First-principles data

Ti2SiGe in C2/m, +1% biaxial strain parallel to (001) by PET-MAD-S 1.6 (machine-learned potential) (remark: without LO-TO splitting) → top optical phonon 339 cm-1
InCuTa2O6 (indium copper tantalum oxide) in R32 by MACE-MPA-0 (machine-learned potential) (remark: without LO-TO splitting) → top optical phonon 811 cm-1
Ge3S5Se in P3m1 by PET-OMat-S+D3(BJ) (machine-learned potential) (remark: without LO-TO splitting) → top optical phonon 406 cm-1
GeS, 2D form by PBE (remark: without LO-TO splitting) → top optical phonon 335 cm-1
In3GaSe4 in P3m1, -3% biaxial strain in the (0001) plane by PBE+D3(BJ) (remark: without LO-TO splitting) → top optical phonon 269 cm-1
InAl5P2As4 in Pmm2 by PET-OMat-S (machine-learned potential) (remark: without LO-TO splitting) → top optical phonon 423 cm-1
VS2 (vanadium sulfide), 2D form, uniaxially strained in-plane by +3%, normal to a shortest lattice vector, remaining dimensions unchanged by r2SCAN (remark: without LO-TO splitting) → top optical phonon 429 cm-1
Al2PSb in R3m, at 2 GPa by SevenNet-l3i5+D3(BJ) (machine-learned potential) (remark: without LO-TO splitting) → top optical phonon 416 cm-1
BiSbTe2 in P3m1, -2.4% biaxial strain in the (0001) plane by MACE-MPA-0+D3(BJ) (machine-learned potential) (remark: without LO-TO splitting) → top optical phonon 174 cm-1
W2S3Se in P-3m1, +2.4% biaxial strain in the (0001) plane, other dimensions held by GFN1-xTB (tight binding) (remark: without LO-TO splitting) → top optical phonon 431 cm-1
HfWSi (hafnium tungsten silicide) in P3m1 by vdW-DF2 (remark: without LO-TO splitting) → top optical phonon 387 cm-1
K2NaCl3 in P-3m1, -1.5% biaxial strain in the (0001) plane by PBEsol (remark: without LO-TO splitting) → top optical phonon 208 cm-1
Ta2TiCN2 in Pm by MACE-MPA-0 (machine-learned potential) (remark: without LO-TO splitting) → top optical phonon 601 cm-1
Pb2SSe in R-3m, under an applied pressure of 2 GPa by LDA (remark: without LO-TO splitting) → top optical phonon 201 cm-1
monoclinic InSe in C2/m by r2SCAN+D3(BJ) (remark: without LO-TO splitting) → top optical phonon 222 cm-1; vs experiment: InSe (γ (3R), R3m): highest zone-centre phonon = 225 cm⁻¹ (single crystal, A1 nonpolar mode, Raman scattering)
HfSiO4 in F-43m by PBE (remark: without LO-TO splitting) → top optical phonon 1050 cm-1; vs experiment: HfSiO4 (I41/amd): highest zone-centre phonon = 1018 cm⁻¹ (Raman spectroscopy)
Mg3ZnO4 (magnesium zinc oxide) in Pm-3m, under an applied pressure of 15 GPa by LDA (remark: without LO-TO splitting) → top optical phonon 590 cm-1
tetragonal TlInSe2 in I4/mcm by r2SCAN (remark: without LO-TO splitting) → top optical phonon 232 cm-1
KZnWNbO6 in F-43m by PET-OMat-S (machine-learned potential) (remark: without LO-TO splitting) → top optical phonon 683 cm-1
intermetallic IrCuAl in Fmmm by MACE-MPA-0 (machine-learned potential) (remark: without LO-TO splitting) → top optical phonon 366 cm-1
Ga2AlSbN2As2 in P3m1 by MACE-MPA-0 (machine-learned potential) (remark: without LO-TO splitting) → top optical phonon 603 cm-1
Zn3STe2 in P3m1 by Stillinger-Weber (force field) (remark: without LO-TO splitting) → top optical phonon 409 cm-1
CdI2-type MnI2, under an applied pressure of 8 GPa by LDA+U (remark: not the ground state; without LO-TO splitting) → top optical phonon 224 cm-1
Al4PBi2Sb in P3m1 by r2SCAN (remark: without LO-TO splitting) → top optical phonon 411 cm-1